Computed values

* In4PAs2Sb (Cm): GGA-PBEsol lattice parameter a 14.40 angstrom, lattice constant b 4.342 angstrom, unit-cell parameter c 7.521 angstrom, mass density 5.464 g/cm^3, average nearest-neighbor distance ⟨d_NN⟩ 2.611 angstrom, lattice angle β of the conventional cell 100.1 deg
* open-framework Si (Si24) (Cmcm): GGA-PBE lattice parameter a 3.854 angstrom, lattice constant b 10.75 angstrom, unit-cell parameter c 12.75 angstrom, mass density 2.119 g/cm^3, average nearest-neighbor distance ⟨d_NN⟩ 2.354 angstrom; vs lab value: a = 3.818, b = 10.692, c = 12.637 Å (powder X-ray diffraction, on the paper's own axes), density = 2.163 g/cm³ (Si24)
* C (Fd-3m): GGA-PBE lattice parameter a 3.568 angstrom, mass density 3.513 g/cm^3, average nearest-neighbor distance ⟨d_NN⟩ 1.545 angstrom, shortest distance between carbon and a neighbouring atom 1.545 angstrom; vs lab value: a = 3.57 Å (diamond), density = 3.51 g/cm³ (diamond, type IIa)
* FeCoPdNi (Pmmm), (100) in-plane biaxial strain of -1.5%: GGA-PBEsol lattice parameter a 3.625 angstrom, lattice constant b 3.527 angstrom, unit-cell parameter c 3.636 angstrom, mass density 9.999 g/cm^3, average nearest-neighbor distance ⟨d_NN⟩ 2.529 angstrom, minimum first-shell coordination distance d_min of Ni 2.529 angstrom
* ScMn6Sn6 (P6/mmm), spins ferromagnetic: GGA-PBEsol lattice parameter a 5.328 angstrom, unit-cell parameter c 8.806 angstrom, mass density 8.336 g/cm^3, average nearest-neighbor distance ⟨d_NN⟩ 2.701 angstrom; vs lab value: ScMn6Sn6 (P6/mmm): a = 5.489, c = 8.989 Å
* YFe3GaBi (P-6m2): GGA-PBEsol lattice parameter a 5.394 angstrom, unit-cell parameter c 4.064 angstrom, mass density 8.678 g/cm^3, average nearest-neighbor distance ⟨d_NN⟩ 2.591 angstrom, minimum first-shell coordination distance d_min of Y 3.114 angstrom, longest center-to-vertex distance in the Y coordination polyhedron 3.380 angstrom
* Pd3HgCd3Sn (Pm): GGA-PBE lattice parameter a 5.766 angstrom, lattice constant b 4.495 angstrom, unit-cell parameter c 6.070 angstrom, mass density 10.58 g/cm^3, average nearest-neighbor distance ⟨d_NN⟩ 2.794 angstrom, lattice angle β of the conventional cell 103.3 deg
* wurtzite CdS: GGA-PBEsol lattice parameter a 4.118 angstrom, unit-cell parameter c 6.703 angstrom, mass density 4.874 g/cm^3, average nearest-neighbor distance ⟨d_NN⟩ 2.518 angstrom; vs lab value: a = 4.14, c = 6.71 Å (wurtzite, 300 K), density = 4.819 g/cm³ (greenockite)